Comparing methods with experiment: volume

Eu5V3O7S6 (Pmmn). Experiment gives 15.28 Å³/atom (diffraction). Calculations give 15.74 Å³/atom with DFT-r2SCAN.

AuI (P42/ncm). Experiment gives 32.48 Å³/atom (diffraction). Calculations give 29.36 Å³/atom with DFT (LDA), 34.58 Å³/atom with DFT-r2SCAN, 41.07 Å³/atom with PBE0, 41.22 Å³/atom with DFT-HSE06 and 39.08 Å³/atom with DFT-PBE.

potassium struvite (KMgPO4·6H2O). Measurements give 9.47 Å³/atom (diffraction). Calculations give 9.15 Å³/atom with r2SCAN+rVV10, 9.28 Å³/atom with DFT-r2SCAN and 9.35 Å³/atom with the RPA on the volume (on r2SCAN's orbitals).

ungemachite (K3Na8Fe(NO3)2(SO4)6·6H2O). In the lab it is 12.60 Å³/atom (diffraction). Calculations give 12.12 Å³/atom with r2SCAN+U+rVV10.

ZrBi (Cmcm). Measurements give 24.80 Å³/atom (293 K, diffraction). Calculations give 23.93 Å³/atom with DFT (LDA), 25 Å³/atom with vdW-DF3-opt2, 25.37 Å³/atom with DFT-r2SCAN, 25.03 Å³/atom with r2SCAN+rVV10 and 25.54 Å³/atom with DFT-PBE.

YAM (Y4Al2O9). Measurements give 13.60 Å³/atom (293 K, diffraction). Calculations give 13.54 Å³/atom with DFT-HSE06, 13.42 Å³/atom with DFT-PBEsol, 13.58 Å³/atom with DFT-r2SCAN, 13.73 Å³/atom with MACE-MPA-0+D3(BJ) (machine-learned potential) and 12.99 Å³/atom with DFT (LDA).

MoF3 (Pm-3m). Experiment gives 14.81 Å³/atom (diffraction). Calculations give 17.22 Å³/atom with DFT-PBE, 16.97 Å³/atom with DFT-HSE06, 17.33 Å³/atom with DFT-r2SCAN, 16.95 Å³/atom with DFT-PBEsol and 17.24 Å³/atom with r2SCAN+U+rVV10.

BaLu2S4 (Pnma). Experiment gives 24.44 Å³/atom (293 K, diffraction). Calculations give 24.4 Å³/atom with r2SCAN+rVV10, 24.61 Å³/atom with DFT-r2SCAN, 24.73 Å³/atom with DFT-HSE06 and 24.64 Å³/atom with r2SCANh.

C4H7N3O5S (Cc). Experiment gives 9.59 Å³/atom (120 K, diffraction). Calculations give 9.44 Å³/atom with r2SCAN+D4 and 9.24 Å³/atom with r2SCAN+rVV10.

hauerite (MnS2) (Pa-3). Measurements give 18.76 Å³/atom (diffraction). Calculations give 18.51 Å³/atom with DFT-r2SCAN, 18.97 Å³/atom with PBE0, 13.07 Å³/atom with DFT (LDA), 18.97 Å³/atom with DFT-HSE06 and 13.39 Å³/atom with DFT-PBEsol.

DyRu2Si2 (I4/mmm). Measurements give 16.04 Å³/atom (diffraction). Calculations give 16.71 Å³/atom with DFT-PBE, 16.68 Å³/atom with PET-OMat-S (machine-learned potential), 16.56 Å³/atom with MS-PBEl, 16.47 Å³/atom with DFT-r2SCAN and 16.27 Å³/atom with DFT-PBEsol.

K2ScSi4O10F (I4/m). In the lab it is 14.24 Å³/atom (diffraction). Calculations give 14.29 Å³/atom with DFT-r2SCAN.

Tl4Nb2S11 (P-1). In the lab it is 25.44 Å³/atom (diffraction). Calculations give 24.91 Å³/atom with DFT-PBEsol, 27.99 Å³/atom with DFT-HSE06, 28.39 Å³/atom with DFT-PBE, 28.01 Å³/atom with PBE0 and 23.32 Å³/atom with DFT (LDA).

C12H8AgF6N6P (P-1). In the lab it is 11.26 Å³/atom (110 K, diffraction). Calculations give 10.73 Å³/atom with r2SCAN+rVV10.

L21 Fe2CoGa (Fm-3m). Experiment gives 11.99 Å³/atom (diffraction). Calculations give 12.07 Å³/atom with DFT-r2SCAN, 11.93 Å³/atom with PET-OMat-S (machine-learned potential) and 11.97 Å³/atom with DFT-PBE.

delafossite SmCuO2. Experiment gives 16.51 Å³/atom (diffraction). Calculations give 16.37 Å³/atom with N12, 16.47 Å³/atom with DFT-r2SCAN, 16.83 Å³/atom with MACE-MPA-0 (machine-learned potential), 16.06 Å³/atom with DFT-PBEsol and 16.53 Å³/atom with DFT-HSE06.